Simulation summary

Within r2SCAN, Ca₂SeS (R3̄m, #166) (temperature: 300) is found to have a lattice thermal conductivity in its best direction at 300 K by the Boltzmann equation in r2SCAN of 9.98 W/(m K), a mean lattice thermal conductivity with one isotope of each element at 300 K by the Boltzmann equation in r2SCAN of 10.44 W/(m K), a share of the heat-carrying phonons' scattering that is by four-phonon collisions at 300 K by the Boltzmann equation in r2SCAN of 11.2 %, a free path beyond which half of the heat is carried at 300 K by the Boltzmann equation in r2SCAN of 27.1 nm, a lattice thermal conductivity along a at 300 K by the Boltzmann equation in r2SCAN of 9.98 W/(m K) and a lattice thermal conductivity along b at 300 K by the Boltzmann equation in r2SCAN of 9.98 W/(m K).
HfSb (P2₁3, #198) was studied in r2SCAN, intrinsic part, bands filled at 300 K, where its spin Hall conductivity in r2SCAN with the spin along its own flow equals 214 ħ/e S/cm and its spin Hall conductivity in r2SCAN equals -599 ħ/e S/cm.
Ti₄Hg₃SrO₁₂ (R3̄, #148) was studied in DD-r2SCANH with spin-orbit coupling, where its computed band gap equals 3.63 eV.
Within r2SCAN, SRO (C2/c, #15) is found to have a formation energy of -2.04 eV/atom.
BeSiS₃ (C222, #21) was studied in r2SCAN+rVV10, where its density equals 2.51 g/cm³, its energy above competing phases equals 57 meV/atom and its cohesive energy equals 4.48 eV/atom.
LiAuGa (P63/mmc) was studied in PBEsol, where its volume equals 15.8 Å³/atom.
Within HSE06, Cs5KTi2O7 (Pc) is found to have a computed least direct gap of 4.92 eV and a computed band gap with spin-orbit coupling of 4.92 eV.
Within HSE06+D3, NaCuS (R3m) is found to have a formation energy of -0.68 eV/atom.
Within G0W0 with spin-orbit coupling, bismuth chloride (R3̄c, #167) is found to have a computed band gap of 2.65 eV.
TmNaO₂ (R3̄m, #166) was studied in HSE06 (remark: 4f levels left out), where its computed band gap equals 5.94 eV.
NiCaBN (P4/nmm, #129) was studied in phonons alone in r2SCAN, at 300 K, where its mean free path of electrons at 300 K in r2SCAN equals 10.6 nm.
The (112̄2) surface plane of BiSn₂Rh₃ (P6/mmm, #191) was studied in r2SCAN, where its work function equals 4.50 eV.
Fe₄ZrSc (F4̄3m, #216) was studied in r2SCAN, with independent particles, where its film's extinction coefficient k at 193 nm equals 2.03 and its film's refractive index n at 193 nm equals 0.98.
LiBiSe2 (P3m1) was studied in HSE06, where its least vertical distance from the electrons' band to the next, near its edge, in HSE06, up to 5 eV equals 1.55 eV.
Within r2SCAN, GaCu₂Mg (P6₃/mmc, #194) is found to have a volume of 14.7 Å³/atom.
In₃Cu₃Se₂S₄ (P4̄m2, #115) was studied in r2SCAN, where its shear modulus equals 26 GPa and its Young's modulus equals 69 GPa.
Within PBEsol, NiScC₂ (Amm2, #38) is found to have a bulk modulus of 187 GPa.
hollandite titanium dioxide (I4/m, #87) was studied in r2SCAN+U, where its shear modulus equals 42 GPa and its Young's modulus equals 113 GPa. Experimentally, TiO2 (phase not stated) has a shear modulus of 110 GPa (typical, dense ceramic) and a Young's modulus of 280 GPa (typical, dense ceramic).
strontium dithionate (R3̄m, #166) was studied in r2SCAN, where its volume equals 13.8 Å³/atom.
InRh₅Ca₃ (P3̄m1, #164) was studied in r2SCAN, where its net magnetic moment equals 0.00 μB/atom.
Within r2SCANh, Na2InIrS4 (R-3m) is found to have a volume of 19.1 Å³/atom.
Within r2SCAN+U, Cu₂BaGeO₄ (I4₁/acd, #142) is found to have a bulk modulus of 70 GPa.
Within Boltzmann equation in PET-OMat, on a structure that the potential relaxed and DFT didn't, UCu₃O₆ (Pa3̄, #205) (temperature: 300) is found to have a mean width of the phonons, as a share of their frequency, at 300 K by the Boltzmann equation in a learned potential of 38.52 %.
Mg₃SrGeN₄ (P4₂/m, #84) was studied in r2SCAN, where its shear modulus equals 71 GPa and its Young's modulus equals 177 GPa.
Within r2SCAN, WAl₂N₄ (I4̄2d, #122) is found to have a volume of 11.9 Å³/atom.
ZnB2S4 (I-4) (temperature: 300) was studied in r2SCAN, where its lattice thermal conductivity in its best direction at 300 K by the Boltzmann equation in r2SCAN equals 18.67 W/(m K), its mean lattice thermal conductivity with one isotope of each element at 300 K by the Boltzmann equation in r2SCAN equals 18.32 W/(m K), its share of the heat-carrying phonons' scattering that is by four-phonon collisions at 300 K by the Boltzmann equation in r2SCAN equals 3.1 %, its free path beyond which half of the heat is carried at 300 K by the Boltzmann equation in r2SCAN equals 181.6 nm, its lattice thermal conductivity along a at 300 K by the Boltzmann equation in r2SCAN equals 16.99 W/(m K) and its lattice thermal conductivity along b at 300 K by the Boltzmann equation in r2SCAN equals 16.99 W/(m K).
Within HSE06, ScAgS₂ (P3̄m1, #164) is found to have a computed least direct gap of 2.27 eV and a computed band gap with spin-orbit coupling of 1.84 eV.
MoAlO₃ (P6̄m2, #187) was studied in r2SCAN+U, where its bulk modulus equals 218 GPa.
Sn₄BiPTe₄ (Pnma, #62) was studied in r2SCAN, where its volume equals 32.3 Å³/atom.
Within r2SCAN+rVV10, AlIn₃GeSiAs₄ (Pmn2₁, #31) is found to have a volume of 25.4 Å³/atom.
In4SeS3 (Pm) was studied in HSE06, where its computed band gap equals 1.67 eV.
Within r2SCAN, spinel-like lithium cobalt oxide (temperature: 300) is found to have a lattice thermal conductivity in its best direction at 300 K by the Boltzmann equation in r2SCAN of 17.59 W/(m K), a mean lattice thermal conductivity with one isotope of each element at 300 K by the Boltzmann equation in r2SCAN of 17.73 W/(m K), a share of the heat-carrying phonons' scattering that is by four-phonon collisions at 300 K by the Boltzmann equation in r2SCAN of 7.0 %, a free path beyond which half of the heat is carried at 300 K by the Boltzmann equation in r2SCAN of 51.5 nm, a lattice thermal conductivity along a at 300 K by the Boltzmann equation in r2SCAN of 17.59 W/(m K) and a lattice thermal conductivity along b at 300 K by the Boltzmann equation in r2SCAN of 17.59 W/(m K). In the lab, LiCoO2 (R-3m) shows a thermal conductivity of 4 W/(m K) (polycrystal, 280 K, steady-state).